DFT results

Q: What does PET-OMAD-S (machine-learned potential) give for SiGe (space group P6_3/mmc, no. 194)?
A: The polycrystalline shear modulus in the Voigt-Reuss-Hill approximation is 27.41 GPa, the Hill Young's modulus EH is 73.94 GPa, the E − E(P3m1) is 258.1 meV/atom, the ν_VRH is 0.349, the longitudinal acoustic velocity (polycrystalline average) is 4.982 km s⁻¹ and the polycrystalline transverse sound velocity is 2.401 km s⁻¹.

Q: What does PET-OMAD-S (machine-learned potential) give for InBP2 (space group R3m, no. 160)?
A: The polycrystalline shear modulus in the Voigt-Reuss-Hill approximation is 44.06 GPa, the Hill Young's modulus EH is 113.3 GPa, the C11 is 125.3 GPa, the C12 is 50.57 GPa, the C13 is 61.09 GPa and the C33 is 229.7 GPa.

Q: What does PET-OMat-S+D3(BJ) (machine-learned potential) give for Zr4S5Se3 (space group P3m1, no. 156)?
A: The polycrystalline shear modulus in the Voigt-Reuss-Hill approximation is 27.26 GPa, the Hill Young's modulus EH is 66.49 GPa, the C11 is 120.7 GPa, the C12 is 26.16 GPa, the C13 is 11.85 GPa and the C33 is 50.44 GPa.

Q: What does SevenNet-l3i5 (machine-learned potential) give for NiPd2Co (space group Cm, no. 8)?
A: The polycrystalline shear modulus in the Voigt-Reuss-Hill approximation is 58.96 GPa, the Hill Young's modulus EH is 159.7 GPa, the ν_VRH is 0.354, the longitudinal acoustic velocity (polycrystalline average) is 5.041 km s⁻¹, the polycrystalline transverse sound velocity is 2.397 km s⁻¹ and the θD from the mean sound velocity is 338.2 K.

Task: estimate the MACE-MPA-0 (machine-learned potential) result for SnHfTl4F12 (space group P-3m1, no. 164).
Answer: polycrystalline shear modulus in the Voigt-Reuss-Hill approximation 9.55 GPa, Hill Young's modulus EH 25.33 GPa, C11 39.67 GPa, C12 22.37 GPa, C13 15.52 GPa and C33 34.69 GPa

Task: estimate the DFT (PBEsol) result for Zn2HgSeTe2 (space group P3m1) (remark: doubtful).
Answer: polycrystalline shear modulus in the Voigt-Reuss-Hill approximation 17.80 GPa, Hill Young's modulus EH 47.65 GPa, C11 73.33 GPa, C12 38.29 GPa, C13 32.65 GPa and C33 88.84 GPa

Q: What does MACE-MPA-0+D3(BJ) (machine-learned potential) give for aluminium antimonide?
A: The polycrystalline shear modulus in the Voigt-Reuss-Hill approximation is 25.43 GPa, the Hill Young's modulus EH is 67.09 GPa, the C11 is 83.92 GPa, the C12 is 50.66 GPa, the C44 is 33.82 GPa and the ν_VRH is 0.319.
When AlSb (F-43m) is measured, the shear modulus is 32.5 GPa (isotropic average), the Young's modulus is 79.4 GPa (zincblende, isotropic polycrystal average), the C11 is 87.69 GPa (single crystal, 298 K), the C12 is 44.27 GPa (single crystal, 300 K), the C44 is 41.6 GPa (300 K) and the Poisson's ratio is 0.268 (isotropic average of measured elastic constants).

Q: What does MACE-MPA-0 (machine-learned potential) give for PbSi2Ge3 (space group Cm, no. 8)?
A: The polycrystalline shear modulus in the Voigt-Reuss-Hill approximation is 24.14 GPa and the Hill Young's modulus EH is 63.08 GPa.

Task: estimate the PET-MAD-S 1.6 (machine-learned potential) result for Sn2Ge3Si7 (space group Cm, no. 8).
Answer: polycrystalline shear modulus in the Voigt-Reuss-Hill approximation 42.94 GPa, Hill Young's modulus EH 107.3 GPa, ν_VRH 0.249, Vickers hardness predicted by an empirical model 6.484 GPa, longitudinal acoustic velocity (polycrystalline average) 5.710 km s⁻¹ and polycrystalline transverse sound velocity 3.302 km s⁻¹

Q: What does rigid-ion Morse (force field) give for ZnMg3O4 (space group P4/mmm, no. 123)?
A: The polycrystalline shear modulus in the Voigt-Reuss-Hill approximation is 103.5 GPa, the Hill Young's modulus EH is 258.8 GPa and the E − E(Pm-3m) is -0.59 meV/atom.

Q: What does PET-MAD-S 1.6 (machine-learned potential) give for InAlPBi (space group R3m)?
A: The polycrystalline shear modulus in the Voigt-Reuss-Hill approximation is 22.58 GPa, the Hill Young's modulus EH is 59.09 GPa, the C11 is 77.22 GPa, the C12 is 34.85 GPa, the C13 is 34.21 GPa and the C33 is 106.6 GPa.

Q: What does DFT (PBEsol) give for AlNaCs2Cl6 (space group Fm-3m, no. 225)?
A: The polycrystalline shear modulus in the Voigt-Reuss-Hill approximation is 13.93 GPa, the Hill Young's modulus EH is 34.97 GPa, the C11 is 44.12 GPa, the C12 is 13.69 GPa and the C44 is 13.13 GPa.

Task: estimate the MACE-MPA-0 (machine-learned potential) result for SrCaO2 (space group P-6m2).
Answer: polycrystalline shear modulus in the Voigt-Reuss-Hill approximation 45.80 GPa, Hill Young's modulus EH 118.3 GPa, C11 175.3 GPa, C12 76.33 GPa, C13 25.48 GPa and C33 246.1 GPa

Task: estimate the MACE-MPA-0 (machine-learned potential) result for Be2TaVP2 (space group P-6m2) (remark: doubtful: it relaxed to a cell whose proportions differ from the given one's by over 8%).
Answer: polycrystalline shear modulus in the Voigt-Reuss-Hill approximation 151.4 GPa, Hill Young's modulus EH 352.4 GPa, C11 405.5 GPa, C12 86.11 GPa, C13 87.56 GPa and C33 268.5 GPa

Q: What does PET-OMAD-S (machine-learned potential) give for Bi3GaIn2 (space group P3m1, no. 156)?
A: The polycrystalline shear modulus in the Voigt-Reuss-Hill approximation is 14.16 GPa, the Hill Young's modulus EH is 37.49 GPa, the C11 is 56.78 GPa, the C12 is 25.66 GPa, the C13 is 22.70 GPa and the C33 is 64.09 GPa.

Q: What does PET-OMat-S (machine-learned potential) give for InNi2Sb (space group Immm, no. 71)?
A: The polycrystalline shear modulus in the Voigt-Reuss-Hill approximation is 4.94 GPa, the Hill Young's modulus EH is 14.59 GPa, the ν_VRH is 0.477, the longitudinal acoustic velocity (polycrystalline average) is 3.508 km s⁻¹, the polycrystalline transverse sound velocity is 0.741 km s⁻¹ and the θD from the mean sound velocity is 99.37 K.